{"formula": "trigonal Rb2PtSi2", "sg": "P-3m1", "xc": "hybrid DFT (HSE06)", "remark": "doubtful: the step to a band edge, which was taken from another method's bands, may not hold here", "theoretical band-gap energy [eV]": 0.4}
{"formula": "cubic iron(II,III) oxide", "xc": "DFT (r2SCAN)", "remark": "doubtful: the average over energy may be far from the value at the Fermi level itself, and can even change the other way", "spin polarisation near the Fermi level [%]": -73.00}
{"formula": "monoclinic Sr2CdTeO6", "sg": "C2/m", "xc": "DFT (PBE)", "remark": "doubtful: it includes the strain energy of another functional's geometry", "formation energy per atom [eV/atom]": -1.9}
{"formula": "cubic cesium silver antimony bromide", "measured": "band gap = 1.64 eV (double perovskite, indirect)", "xc": "DFT (PBEsol)", "theoretical band-gap energy [eV]": 0.6}
{"formula": "Pt2PdNiSi4", "sg": "Pm", "case": "at 8 GPa", "xc": "DFT (LDA)", "density of electronic states g(E) within roughly 0.2 eV on either side of the Fermi level [states/eV per atom]": 0.264}
{"formula": "rhombohedral SnSi7C8", "sg": "R3m", "case": "under biaxial strain of +3% in the (0001) plane", "xc": "GFN1-xTB (tight binding)", "mh* (harmonic average over directions) [m_e]": 1.167}
{"formula": "hcp Sn", "sg": "P63/mmc", "xc": "SevenNet-0 (machine-learned potential)", "wavenumber of the lowest-lying optical phonon at the Brillouin zone centre (negative if imaginary) [cm⁻¹]": 28.47}
{"formula": "In2GaScN4", "sg": "Pm", "xc": "hybrid DFT (HSE06)", "theoretical band-gap energy [eV]": 2.0}
{"formula": "cinnabar-type mercury selenide", "xc": "DFT (LDA)", "wavenumber of the lowest-lying optical phonon at the Brillouin zone centre (negative if imaginary) [cm⁻¹]": 28.90}
{"formula": "high cristobalite (silica)", "measured": "SiO2 (phase not stated): band gap = 9.0 eV (300 K)", "xc": "HSEsol", "theoretical band-gap energy [eV]": 7.2}
{"formula": "BiSbTe3", "case": "freestanding sheet, isotropic in-plane strain of -1.5%", "xc": "PBE+D3(BJ)", "electron affinity χ [eV]": 4.0}
{"formula": "cubic CuCr2Se4", "sg": "Fd-3m", "measured": "ordered moment = 2.81 μB (for Cr, neutron diffraction)", "xc": "WC", "density of electronic states g(E) within roughly 0.4 eV on either side of the Fermi level [states/eV per atom]": 0.340, "spin polarisation near the Fermi level [%]": 66.58, "maximum site-projected spin moment [μB]": 2.625}